First-principles data

According to r2SCAN, Cu1 Ru2 W1 [Ama2] has a room-temperature resistivity of 33 micro-ohm cm.

According to r2SCAN, Br1 Ca1 N1 Sr1 [P-3m1] (in the SrCaNI lattice) has a static k value of 18.

At the r2SCAN+D3(BJ) level, I2 K2 Na1 O1 Rb1 [I4mm] shows a wavenumber of the lowest-lying optical phonon at the Brillouin zone centre (negative if imaginary) of 25.86 cm-1, a ⟨ε_∞⟩ of 2.903 and a polarization-averaged long-wavelength refractive index of 1.704.

According to PET-MAD-S 1.6 (machine-learned potential), Ra4BiP3H4 [R3m] has an incompressibility of 29 GPa.

At the HSEsol level, In2Al2AsSb3 [P-4m2] shows a calculated band-gap energy of 1.0 eV.

At the LAK level, As1 P1 S6 Sn2 [R3] shows a reciprocal of the direction-averaged inverse hole effective mass of 0.825 m₀.

At the PBEsol level, Au1 Bi1 O8 W2 [I-4] shows an elastic stiffness c33 of 116.0 GPa, an elastic stiffness c44 of 1.71 GPa and a Poisson's ratio (Hill) of 0.451.

At the PET-OMAD-S (machine-learned potential) level, Au1 Ca1 Ga1 Pd1 [R3m] shows a wavenumber of the lowest-lying optical phonon at the Brillouin zone centre (negative if imaginary) of 69.81 cm-1.

According to r2SCAN, Ca1 Ni1 Rh1 Si2 [I-4m2] (under uniaxial strain of +2.4% in the [110] direction) has a cell length a of 4.025 Å, a cell length c of 9.882 Å, a calculated density of 5.352 g/cm³, an average nearest-neighbor distance ⟨d_NN⟩ of 2.496 Å, a minimum first-shell distance around Ni of 2.353 Å and a maximum distance from Ni to its first-shell neighbors of 2.353 Å.

At the PBEsol level, Al1 B1 In1 P3 [P3m1] (in the InAlBAs3 lattice) (remark: without LO-TO splitting) shows a highest-frequency Γ mode without LO–TO splitting of 635 cm-1.

At the HSE06 level, Mn1 Ti3 [Immm] (under an applied pressure of 6 GPa) shows a density of states N(E) averaged over approximately E_F ± 0.2 eV of 0.440 states/eV per atom and an average Fermi velocity of 4.400 10⁵ m/s.

At the HISS level, Ag1 Hf2 Ti1 [P4/mmm] (remark: without LO-TO splitting) shows a highest-frequency Γ mode without LO–TO splitting of 244 cm-1.

At the PET-OMat-S (machine-learned potential) level, Al1 Mo1 O4 [Cmmm] (remark: doubtful: it relaxed to a cell whose proportions differ from the given one's by over 8%) shows a wavenumber of the lowest-lying optical phonon at the Brillouin zone centre (negative if imaginary) of 153.3 cm-1.

At the r2SCAN level, Ge1 Hf1 S8 Si2 [Cmm2] shows a density of states N(E) averaged over approximately E_F ± 0.4 eV of 0.143 states/eV per atom.

According to r2SCAN, Ag2 Cd1 Pb1 S2 Se2 [Fmm2] ([100]–[010] shear strain: +1.2%) has a density of states N(E) averaged over approximately E_F ± 0.2 eV of 0.090 states/eV per atom, a strain energy per atom of 0.073 meV atom⁻¹ and a shear stress of 0.073 GPa.

At the PBEsol level, ordered Zr2Sn0.5Ge0.5 [Imma] shows a wavenumber of the lowest-lying optical phonon at the Brillouin zone centre (negative if imaginary) of 70.97 cm-1.

At the PBEsol level, ordered Ba0.5Sr0.5SnS3 [Amm2] (remark: without LO-TO splitting) shows a highest-frequency Γ mode without LO–TO splitting of 327 cm-1.

As measured, unstrained MgAl2O4 (cubic spinel, Fd-3m) has a highest zone-centre phonon of 768 cm⁻¹ (single crystal, confocal Raman). At the PBEsol level, MgAl2O4 spinel [Fd-3m] (+2% uniaxial strain along [110]) (remark: without LO-TO splitting) shows a highest-frequency Γ mode without LO–TO splitting of 734 cm-1.

At the PBEsol level, Al3 Fe2 Ru1 [P4/mmm] (remark: without LO-TO splitting) shows a highest-frequency Γ mode without LO–TO splitting of 348 cm-1.

At the HSEsol level, Al1 Ca1 Ni4 [F-43m] (in the CaMgNi4 lattice) shows a wavenumber of the lowest-lying optical phonon at the Brillouin zone centre (negative if imaginary) of 116.6 cm-1.

At the HSE06 level, Hf2 In1 N1 [P63/mmc] shows an elastic stiffness c33 of 255.2 GPa, an elastic stiffness c44 of 105.5 GPa, a Poisson's ratio (Hill) of 0.228, a polycrystalline longitudinal elastic wave velocity v_l of 4.940 km s⁻¹, a transverse elastic wave velocity in the polycrystal of 2.933 km s⁻¹ and a Debye temperature from elastic wave velocities of 377.8 K.

According to r2SCAN, Ga1 La1 Se2 [P21/m] has a calculated band-gap energy of 1.7 eV.

At the PBEsol level, GeHfO4 [Cmmm] shows a ⟨ε_∞⟩ of 4.770 and a polarization-averaged long-wavelength refractive index of 2.184.

When KSO4 (P-1) is measured, the formation enthalpy is -458.3 kcal/mol for K2S2O8 (298 K). At the LDA level, KSO4 [P-1] (remark: doubtful: it includes the strain energy of another functional's geometry) shows a formation enthalpy of -1.8 eV atom⁻¹.

At the HSE06 level, Sn3 Zn1 [I4/mmm] (remark: doubtful: it relaxed to a cell whose proportions differ from the given one's by over 8%) shows a density of states N(E) averaged over approximately E_F ± 0.2 eV of 0.384 states/eV per atom and an average Fermi velocity of 13.82 10⁵ m/s.

At the PET-OMAD-S (machine-learned potential) level, ordered Hf2.5Ti0.5In [C222] shows an average volume per atom of 21 Å^3/atom.

In the lab, unstrained GaN (P63mc) shows a volume of 11.52 Å³/atom (diffraction). At the PBEsol level, zinc-blende gallium nitride [F-43m] (under uniaxial strain of +0.75% in the [111] direction) shows an average volume per atom of 11 Å^3/atom.

At the MACE-MPA-0 (machine-learned potential) level, Cl1 N2 Sr2 [C2/c] (-1% (001) biaxial strain) shows an average volume per atom of 20 Å^3/atom.

According to HSE06, Bi1 Hf1 Zr1 [I4/mmm] has a formation enthalpy of -0.3 eV atom⁻¹.

When Ba1 O3 Sb1 (breathing-distorted cubic perovskite, Fm-3m) is measured, the highest zone-centre phonon is 672 cm⁻¹ (powder, Raman scattering). According to r2SCAN, Ba1 O3 Sb1 [R-3] (remark: without LO-TO splitting) has a highest-frequency Γ mode without LO–TO splitting of 606 cm-1.

At the DD-r2SCANH level, alpha-aluminum arsenate shows a calculated lowest direct band-gap energy E_dir of 8.905 eV.

At the PBEsol level, ordered ZnS0.4Se0.6 [R-3m] shows a wavenumber of the lowest-lying optical phonon at the Brillouin zone centre (negative if imaginary) of -66.75 cm-1.